[HSE06] LuKP2S6 [No. 4]: computed E_gap = 3.73 eV
[HSE06] scheelite-type Mo2BiLiO8 [No. 82]: computed E_gap = 3.44 eV
[r2SCAN] AgNiSe2O6 [No. 14]: computed E_gap = 0.19 eV
[HSE06] ZrRb2F6 [No. 164]: computed E_gap = 9.22 eV
[HSE06] defect chalcopyrite Ga2CdTe4: computed E_gap = 1.95 eV
[r²SCAN+U] CoNa3F6 [No. 2]: computed E_gap = 2.57 eV
[DD-r²SCANH] BeMgO2 [No. 33]: computed E_gap = 8.60 eV
[r2SCAN] AuRb [No. 137]: computed E_gap = 1.16 eV
[r2SCAN] rhombohedral La2NiMnO6 [R-3]: computed E_gap = 1.66 eV; vs experiment: La2NiMnO6 (monoclinic B-site ordered double perovskite, P21/c): band gap 1.42 eV (ceramic, UV-visible absorption)
[HSE06+D3] Mn4AsBr5 [No. 12]: computed E_gap = 2.59 eV
[HSE06] AlLiSe2 [No. 122]: computed E_gap = 3.97 eV; vs experiment: AlLiSe2 (Pna21): band gap 3.6 eV (powder, optical band gap)
[r2SCAN] Al9Fe8Nb3 [No. 123]: computed E_gap = 0.00 eV
[r²SCAN+rVV10] Au2CaO4 [No. 88]: computed E_gap = 2.06 eV
[HSEsol] SnInRbCl6 [No. 33]: computed E_gap = 4.07 eV
[GW (G₀W₀@r²SCAN)] 3R-MoS2 [R3m]: computed E_gap = 1.39 eV
[r2SCAN] β-RuP4 [No. 2]: computed E_gap = 1.31 eV; vs experiment: band gap 0.64 eV (h, triclinic, powder, 400 to 550 K, thermal gap, twice the resistivity activation energy, resistivity vs temperature)